{"compound": "triclinic silver dimolybdate", "system": "(010) slab", "method": "r²SCAN", "E_vac − E_VBM [eV]": 7.32}
{"compound": "K2TeS3", "space_group": "P21/c", "method": "r²SCAN", "cell volume per atom [Å^3/atom]": 32.2, "experimental value": "volume = 31.75 Å³/atom (293 K, diffraction)"}
{"compound": "YMnSi", "space_group": "P4/nmm", "method": "r²SCAN+rVV10", "largest local moment [μ_B]": 3.56, "saturation magnetization [T]": 0.00, "absolute spin polarisation at the Fermi level [%]": 0.00, "energy of the lowest non-ferromagnetic order relative to the ferromagnetic state [meV per magnetic atom]": -173}
{"compound": "tetragonal Mn7GeN2", "space_group": "P4/mmm", "system": "(001) slab", "method": "r²SCAN", "surface energy per unit area [J/m2]": 1.12}
{"compound": "V3SiC2", "space_group": "P63/mmc", "method": "r²SCAN", "mean energy for a set of vacant lattice sites [eV]": 1.05}
{"compound": "Hg3BeTe4", "space_group": "I-42m", "method": "HSE06+D3", "cell volume per atom [Å^3/atom]": 29.8}
{"compound": "monoclinic Ti8C4N3", "space_group": "C2/m", "method": "r²SCAN", "shear modulus [GPa]": 182, "Young modulus [GPa]": 439}
{"compound": "Rb2KYF6", "space_group": "P21/c", "method": "DD-r²SCANH with spin-orbit coupling", "calculated E_gap [eV]": 12.40}
{"compound": "IrMoO6", "space_group": "P21/c", "method": "r²SCAN", "cell volume per atom [Å^3/atom]": 12.7}
{"compound": "Sc3TiO6", "space_group": "R-3", "system": "(10-10) surface", "method": "r²SCAN+rVV10", "remark": "may be polar", "surface energy per unit area [J/m2]": 1.69}
{"compound": "orthorhombic indium(I) tetrafluoroborate", "space_group": "Pnma", "method": "r²SCAN+rVV10", "E_f [eV per atom]": -2.74}
{"compound": "rhombohedral RhPd", "space_group": "R-3m", "method": "r²SCAN", "E_f [eV per atom]": 0.04}
{"compound": "orthorhombic TlTiWO5F", "space_group": "Ima2", "method": "the study of doping limits (r²SCAN, against HSE06's band edges)", "n-type dopability limit below the conduction-band minimum (CBM) [eV]": 1.24, "p-type Fermi-level pinning energy above the valence-band maximum [eV]": 2.27}
{"compound": "monoclinic CdAlSbS", "space_group": "Cc", "method": "G0W0 with spin-orbit coupling", "calculated E_gap [eV]": 1.80}
{"compound": "triclinic W11Al4", "space_group": "P-1", "system": "(12-1) slab", "method": "r²SCAN", "surface energy per unit area [J/m2]": 2.87}
{"compound": "tetragonal CaCu9Sn4", "space_group": "I4/mcm", "system": "(001) slab", "method": "r²SCAN", "surface energy per unit area [J/m2]": 0.81}
{"compound": "triclinic AgHf7O16", "space_group": "P1", "method": "r²SCAN", "shear modulus [GPa]": 103, "Young modulus [GPa]": 266}
{"compound": "wolframite indium niobate", "method": "r²SCAN", "Wulff-shape surface energy Σγ_hkl A_hkl/ΣA_hkl [J/m2]": 1.089, "fractional area of the dominant set of symmetry-equivalent faces on the Wulff polyhedron [%]": 36, "flatness of the equilibrium crystal shape": 1.17, "elongation of the equilibrium crystal habit": 1.29, "ECS sphericity": 0.91, "5 nm particle formation energy [eV per atom]": -2.402}
{"compound": "ThIr", "space_group": "Cmcm", "method": "r²SCAN", "remark": "another defect is cheaper", "minimum anti-site pair energy [eV]": 6.45}
{"compound": "orthorhombic Th2Ni5Rh5", "space_group": "Pmmm", "system": "(120) slab", "method": "the study of adsorption in HSE06+D4 (starting from r²SCAN's structures)", "O adsorption energy (HSE06+D4) [eV]": -0.71, "N adsorption energy (HSE06+D4) [eV]": -1.07, "HSE06+D4 adsorption energy difference (N minus O) [eV]": -0.36}
{"compound": "Gd2Zr2O7", "space_group": "Fd-3m", "method": "r²SCAN", "elongation of the equilibrium crystal habit": 1, "flatness of the equilibrium crystal shape": 1, "Wulff-shape surface energy Σγ_hkl A_hkl/ΣA_hkl [J/m2]": 1.23, "5 nm particle formation energy [eV per atom]": -3.613, "ECS sphericity": 0.927}
{"compound": "PdRhO2 delafossite", "method": "RPA on RPBE's orbitals, for r²SCAN's lowest face", "RPA surface energy [J/m2]": 1.42}
{"compound": "orthorhombic MnFeGa", "space_group": "Pnma", "system": "(210) slab", "method": "r²SCAN", "r2SCAN-calculated energy of nondissociative adsorption of H2O [eV]": -0.53}
{"compound": "monoclinic Cu2HgGeTeS3", "space_group": "Cm", "method": "r²SCAN+rVV10", "cell volume per atom [Å^3/atom]": 21.6}